First-principles data

compound	space group	case	method	remark	result	lab value
Pt9Mn2W	No. 123	neutral Pt-site vacancy (site 1 of 4), 24-atom cell, from the pure elements	PET-OMat-S (machine-learned potential)	-	defect formation energy 1.70 eV	-
ferroelectric LiNbO3	R3c	-	LDA	-	calculated band gap 3.45 eV	optical gap = 3.81 eV (optical absorption)
Al2Ga3B3P8	No. 16	neutral O at an interstitial site, 32-atom cell, from the pure elements	vdW-DF2	doubtful: it includes the strain energy of another functional's geometry	defect formation energy -1.84 eV	-
In5CaO8	No. 216	In-site Sn (4-fold site), 1 in 20	TM	doubtful: it includes the strain energy of another functional's geometry	substitution energy 0.23 eV	-
ReMo2WSe8	No. 6	-	rVV10	-	density of states within about 0.4 eV of the Fermi level 0.517 states/eV per atom; shear modulus (Hill average) 25.74 GPa; Young's modulus (Hill average) 63.88 GPa; Poisson's ratio (Hill average) 0.241	-
yttrium orthoscandate	No. 62	-	PBEsol	-	volume 12.1 Å³ per atom	-
Sc2MnRh3	Cmmm	(100) surface, 8.7 Å film	r²SCAN+rVV10	-	density of states within about 0.2 eV of the Fermi level 0.493 states/eV per atom; spin polarisation near the Fermi level -14.30 %; largest spin moment on one atom 4.329 μB	-
α-polonium	-	(311)-oriented surface, 5.0 Å film	r2SCAN	-	density of states within about 0.2 eV of the Fermi level 0.651 states/eV per atom	-